CaCN2 in No. 166, ε_biax = +0.5% in the (0001) plane by DFT-PBEsol (remark: without LO-TO splitting) → highest-frequency Γ mode without LO–TO splitting 2070 1/cm [expt.: unstrained CaCN2 (R-3m): highest zone-centre phonon = 2031 cm⁻¹ (powder, IR absorption)]
BN in F-43m, -2% biaxial strain in the (001) plane by DFT-PBE (remark: without LO-TO splitting) → highest-frequency Γ mode without LO–TO splitting 1072 1/cm [expt.: unstrained BN (zinc blende (cubic), F-43m): highest zone-centre phonon = 1056 cm⁻¹ (Raman scattering)]
InSe, free-standing 2D crystal by DFT (LDA) (remark: without LO-TO splitting) → highest-frequency Γ mode without LO–TO splitting 233 1/cm
TaTe2, sheet by DFT-PBEsol (remark: without LO-TO splitting) → highest-frequency Γ mode without LO–TO splitting 228 1/cm
NiCo2Si6 in No. 164, (0001) biaxial strain, ε_∥ = -3.6%, ε_⊥ = 0 by DFT-PBEsol (remark: without LO-TO splitting) → highest-frequency Γ mode without LO–TO splitting 445 1/cm
Al3ScO6 in No. 146 by SevenNet-l3i5+D3(BJ) (machine-learned potential) (remark: without LO-TO splitting) → highest-frequency Γ mode without LO–TO splitting 719 1/cm
AlGa2Cu3O6 in No. 12 by DFT-PBE (remark: without LO-TO splitting) → highest-frequency Γ mode without LO–TO splitting 694 1/cm
1T-NbSe2 in No. 164 by PBE+D3(BJ) (remark: without LO-TO splitting) → highest-frequency Γ mode without LO–TO splitting 311 1/cm
wurtzite BP, +3% uniaxial deformation along [11-20] by MACE-MPA-0 (machine-learned potential) (remark: without LO-TO splitting) → highest-frequency Γ mode without LO–TO splitting 503 1/cm [expt.: unstrained BP (zinc blende, F-43m): highest zone-centre phonon = 794 cm⁻¹ (300 K, Raman scattering)]
SnPb in No. 119 by DFT-PBE (remark: without LO-TO splitting) → highest-frequency Γ mode without LO–TO splitting 98 1/cm
ordered Si0.75Sn0.25 in No. 115, ε_biax = +0.8% in the (001) plane by DFT (LDA) (remark: without LO-TO splitting) → highest-frequency Γ mode without LO–TO splitting 452 1/cm
Ge2ZrTiO6 in No. 38 by MACE-MPA-0 (machine-learned potential) (remark: without LO-TO splitting) → highest-frequency Γ mode without LO–TO splitting 654 1/cm
ordered Mg0.5Zn0.5Se in No. 156, +1.5% uniaxial deformation along [0001] by DFT-PBEsol (remark: without LO-TO splitting) → highest-frequency Γ mode without LO–TO splitting 288 1/cm
Li2AlPTe in P4/mmm, on the lattice of Li2GaPTe by DFT-PBEsol (remark: without LO-TO splitting) → highest-frequency Γ mode without LO–TO splitting 419 1/cm
MnZn in Pm-3m by DFT-r2SCAN (remark: doubtful; without LO-TO splitting) → highest-frequency Γ mode without LO–TO splitting 216 1/cm
GaSrSiH in No. 156 by PET-OMAD-S (machine-learned potential) (remark: without LO-TO splitting) → highest-frequency Γ mode without LO–TO splitting 1077 1/cm
Pd2GeSi2 in No. 139 by MACE-MPA-0 (machine-learned potential) (remark: doubtful: it relaxed to a cell whose proportions differ from the given one's by over 8%; without LO-TO splitting) → highest-frequency Γ mode without LO–TO splitting 416 1/cm
ordered Ge2.5Si0.5N4 in No. 82 by PET-OMat-S (machine-learned potential) (remark: without LO-TO splitting) → highest-frequency Γ mode without LO–TO splitting 841 1/cm
As3Sb in No. 6, at 1 GPa by PET-OMAD-S+D3(BJ) (machine-learned potential) (remark: without LO-TO splitting) → highest-frequency Γ mode without LO–TO splitting 205 1/cm
BaBrI in No. 216, at 8 GPa by DFT-PBEsol (remark: without LO-TO splitting) → highest-frequency Γ mode without LO–TO splitting 140 1/cm
4H-SiC in No. 186, ε_biax = -2.4% in the (0001) plane by non-SCC DFTB (tight binding) (remark: without LO-TO splitting) → highest-frequency Γ mode without LO–TO splitting 934 1/cm [expt.: unstrained SiC (3C (zinc blende), F-43m): highest zone-centre phonon = 797.5 cm⁻¹ (292 K, FTIR reflectance)]
ZnSnTe2 in No. 8 by DFT-PBEsol (remark: without LO-TO splitting) → highest-frequency Γ mode without LO–TO splitting 148 1/cm
SnSi5 in No. 119 by PET-OMat-S (machine-learned potential) (remark: without LO-TO splitting) → highest-frequency Γ mode without LO–TO splitting 470 1/cm
PbSe, sheet by DFT-r2SCAN (remark: without LO-TO splitting) → highest-frequency Γ mode without LO–TO splitting 202 1/cm
CaF2-type NiSi2, +3.6% uniaxial deformation along [001] by DFT-PBE (remark: without LO-TO splitting) → highest-frequency Γ mode without LO–TO splitting 323 1/cm
AuPt in No. 187, ε_biax = +1.5% in the (0001) plane by EAM (force field) (remark: without LO-TO splitting) → highest-frequency Γ mode without LO–TO splitting 142 1/cm
RuV2TaCN3 in No. 156 by PET-OMAD-S (machine-learned potential) (remark: without LO-TO splitting) → highest-frequency Γ mode without LO–TO splitting 703 1/cm
SnCa2O4 in No. 55 by DFT-PBE (remark: without LO-TO splitting) → highest-frequency Γ mode without LO–TO splitting 582 1/cm
TlLiCl3 in No. 225 by DFT-PBEsol (remark: without LO-TO splitting) → highest-frequency Γ mode without LO–TO splitting 233 1/cm
TaZrSi2 in No. 47 by PET-MAD-S 1.6 (machine-learned potential) (remark: without LO-TO splitting) → highest-frequency Γ mode without LO–TO splitting 400 1/cm
PbSnSTe in Pmm2 by DFT-PBEsol (remark: without LO-TO splitting) → highest-frequency Γ mode without LO–TO splitting 148 1/cm
TaS2, free-standing 2D crystal, biaxial strain ε_∥ = +1.6% by DFT (LDA) (remark: without LO-TO splitting) → highest-frequency Γ mode without LO–TO splitting 370 1/cm